Calculated properties

[r²SCAN+SOC] W3TaSi8 (P4/mmm): atomic volume = 14 Å³ per atom
[rigid-ion Morse (force field)] BaZnO2 (Cmcm), +2% biaxial strain in the (010) plane: atomic volume = 16 Å³ per atom; vs measured: unstrained BaZnO2 (P3121): volume = 16.84 Å³/atom (diffraction)
[SevenNet-0 (machine-learned potential)] Y2VFeO2Se4 (C2/m): atomic volume = 17 Å³ per atom
[PET-MAD-S 1.6 (machine-learned potential)] Mg4Zn2In (R-3m): atomic volume = 21 Å³ per atom
[SevenNet-l3i5 (machine-learned potential)] Rb5KSOTe (P4mm): atomic volume = 46 Å³ per atom
[r²SCAN] NaCu2Ag3Cl6 (C2): atomic volume = 24 Å³ per atom
[HSE06] Rh2ZnGa (P4/mmm): atomic volume = 13 Å³ per atom
[LDA] BiInO3 (R3c): atomic volume = 14 Å³ per atom; vs measured: BiInO3 (Pna21): volume = 13.99 Å³/atom (diffraction)
[LDA] cubic perovskite BaNbO3: atomic volume = 13 Å³ per atom; vs measured: volume = 13.18 Å³/atom (diffraction)
[PBEsol+D3(BJ)] Al2InP3 (P6322), -3.6% biaxial strain in the (10-10) plane: atomic volume = 17 Å³ per atom
[HSE06+D3(BJ)] ordered InSe0.25S0.75 (Cm), +0.5% biaxial strain in the (100) plane: atomic volume = 26 Å³ per atom
[HSE06] ordered Sc0.5Al0.5N (P4/mmm), +2.4% biaxial strain in the (001) plane: atomic volume = 10 Å³ per atom
[optB88-vdW] Hf2Sn (Cmmm): atomic volume = 22 Å³ per atom
[r²SCAN] rock-salt GaTe (Fm-3m): atomic volume = 25 Å³ per atom; vs measured: GaTe (C2/m): volume = 29.94 Å³/atom (diffraction)
[HSE06] YZr2Rh (P4mm) (remark: doubtful: it relaxed to a cell whose proportions differ from the given one's by over 8%): atomic volume = 23 Å³ per atom
[SOGGA] Pd2NiAl3 (P4/mmm): atomic volume = 13 Å³ per atom
[SOGGA] MoTi3CN (Amm2): atomic volume = 12 Å³ per atom
[r²SCAN] In3AlN2As2 (Cm): atomic volume = 21 Å³ per atom
[MACE-MPA-0 (machine-learned potential)] MgY2Rh2 (Immm), at 1.5 GPa: atomic volume = 21 Å³ per atom
[PET-OMAD-S (machine-learned potential)] ZrRhSi (Pnma): atomic volume = 16 Å³ per atom
[SevenNet-l3i5 (machine-learned potential)] CsRbTeF6 (P3), -0.5% biaxial strain in the (0001) plane: atomic volume = 20 Å³ per atom
[r²SCAN] Co4Pd (C2/m): atomic volume = 12 Å³ per atom
[LDA] ZrNiAuAl (P-3m1): atomic volume = 16 Å³ per atom
[HSE06] Be5Cu (F-43m): atomic volume = 9 Å³ per atom